Computed values

As measured, unstrained Cu (Fm-3m) has a volume of 11.83 Å³/atom (diffraction). MEAM (force field) gives Cu ((001) plane strained biaxially by +1.5%) an average volume per atom of 11.9 Å³ per atom.

In experiments on unstrained YZn (Pm-3m), the volume is 22.56 Å³/atom (diffraction). DFT-r2SCAN gives B2 YZn (Pm-3m, #221) (ε_[001] = +1.5%, uniaxial) an average volume per atom of 22.8 Å³ per atom.

PET-OMAD-S (machine-learned potential) gives B20 PtAl (P213) (at 2.5 GPa) an average volume per atom of 14.2 Å³ per atom.

Experiment gives TiO2 (I41/amd) a volume of 11.35 Å³/atom (298 K, diffraction). DFT-PBEsol gives anatase TiO₂ (I4₁/amd, #141) an average volume per atom of 11.4 Å³ per atom.